| Compound | Space group | Case | experimental value | Method | Remark | Result |
|---|---|---|---|---|---|---|
| magnesium aluminum oxide spinel | #227 | +0.8% uniaxial strain along [110] | - | HSE06 | - | calculated band gap 7.14 eV |
| L10 PtMn | - | +0.8% uniaxial strain along [001] | - | r2SCAN | - | density 14.03 g/cm³; mean distance to the nearest neighbour 2.723 Å; shortest distance from Pt to its first shell of neighbours 2.723 Å; longest distance from Pt to its first shell of neighbours 2.832 Å; mean transverse strain -0.330 % |
| Nb2WVC4 | Cm | - | - | r2SCAN | - | density of states within about 0.2 eV of the Fermi level 0.596 states/eV per atom |
| ScNbO4 | Cmc21 | +1.6% biaxial strain in the (001) plane | - | HSEsol | without LO-TO splitting | highest zone-center phonon frequency 983 cm-1 |
| NaAgCdPbO4 | #82 | - | - | vdW-DF3-opt1 | - | volume 16.7 Å³/atom |
| Zn4S3Se | Pmn21 | - | - | TASK | - | calculated smallest direct gap 3.720 eV |
| CN | #58 | -1.5% biaxial strain in the (010) plane | - | PBEsol | - | calculated band gap 3.88 eV |
| chalcopyrite AgGaS2 | I-42d | +2.4% uniaxial strain along [110], other dimensions held | unstrained AgGaS2 (I-42d): highest zone-centre phonon = 368.3 cm⁻¹ (E(TO) mode) | MACE-MPA-0 (machine-learned potential) | without LO-TO splitting | highest zone-center phonon frequency 316 cm-1 |
| intermetallic Ru2RhAl3 | #65 | - | - | HISS+SOC | - | density of states within about 0.2 eV of the Fermi level 0.248 states/eV per atom |
| Rb2NaAgTiS4 | #21 | - | - | PBEsol | - | bulk modulus 21 GPa |
| intermetallic NiCuIn4 | #123 | on the lattice of NiAuIn4 | - | SevenNet-0 (machine-learned potential) | without LO-TO splitting | highest zone-center phonon frequency 152 cm-1 |
| rubidium mercury indium fluoride RbHgInF6 | #149 | - | - | PBEsol | - | elastic constant C33 22.19 GPa; elastic constant C44 10.48 GPa; Poisson's ratio (Hill average) 0.343; longitudinal speed of sound in a polycrystal 2.815 km/s; transverse speed of sound in a polycrystal 1.376 km/s; elastic Debye temperature 170.3 K |
| Al4P3Sb | #156 | on the lattice of Ga4P3Sb | - | PBEsol | - | calculated band gap 0.17 eV |
| SmAg2In | I4/mmm | - | - | LDA (VWN) | - | net magnetic moment 0.00 μB/atom |
| tetragonal yttrium dicarbide | #139 | -1% biaxial strain in the (001) plane | - | PET-OMat-S (machine-learned potential) | without LO-TO splitting | highest zone-center phonon frequency 1635 cm-1 |
| intermetallic Li3Tl | #225 | at 1.5 GPa | - | r2SCAN | - | density of states within about 0.2 eV of the Fermi level 0.351 states/eV per atom; mean Fermi velocity 9.314 10⁵ m/s |
| AgInSeS | #6 | - | - | LAK | doubtful: it includes the strain energy of another functional's geometry | energy of mixing from AgInS2 and AgInSe2 in the Pmn21 structure 4.697 meV/atom |
| AlB3P2Sb2 | Cmm2 | at 12 GPa | - | r2SCAN+SOC | - | density of states within about 0.2 eV of the Fermi level 0.035 states/eV per atom |
| Ga2Al3PBi4 | #160 | - | - | HSE06 | - | volume 29.5 Å³/atom |
| SiSe2 (silicon(IV) selenide) | #72 | - | SiSe2 (bulk chain structure of edge-sharing tetrahedra, Ibam): highest zone-centre phonon = 515 cm⁻¹ (Raman) | HISS | without LO-TO splitting | highest zone-center phonon frequency 523 cm-1 |
| V5NbC2N4 | #38 | on the lattice of Ta5NbC2N4 | - | r2SCAN | - | mean distance to the nearest neighbour 2.054 Å; mean distance from the V site to its first shell of neighbours 2.164 Å |
| barium ruthenium zinc oxide Ba2RuZnO6 | #225 | +2% uniaxial strain along [111] | - | v2-sregTM | not the ground state | net magnetic moment 0.20 μB/atom |
| RuAl4 | P-6m2 | - | - | r2SCAN | - | density of states within about 0.2 eV of the Fermi level 0.406 states/eV per atom |
| intermetallic La2Zr2BiPb | #74 | - | - | PBEsol | - | longitudinal speed of sound in a polycrystal 3.424 km/s; transverse speed of sound in a polycrystal 1.671 km/s; elastic Debye temperature 182.9 K |